How well do first-principles methods describe La3Pt4 (R-3)?

Lattice constant c
- measured: 5.83 Å (rhombohedral Pu3Pd4-type, hexagonal setting, powder XRD)
- calculated, r2SCAN: 5.825 Å

Debye temperature
- measured: 178 K (with under 20% LaPt₂ impurity, from the heat capacity, on a polycrystal)
- calculated, r2SCAN: 165 K

Superconducting temperature
- measured: 0.51 K (at the onset of shielding, by AC susceptibility, on a polycrystal)
- calculated, anisotropic Eliashberg theory in r²SCAN: 0.4 K
- calculated, isotropic Eliashberg theory in r²SCAN: 0.4 K

Lattice constant a
- measured: 13.8 Å (rhombohedral Pu3Pd4-type, hexagonal setting, powder XRD)
- calculated, r2SCAN: 13.94 Å

Band gap
- measured: 0 eV (a metal, no gap)
- calculated, r²SCAN+D4: 0.00 eV
- calculated, r2SCAN: 0.00 eV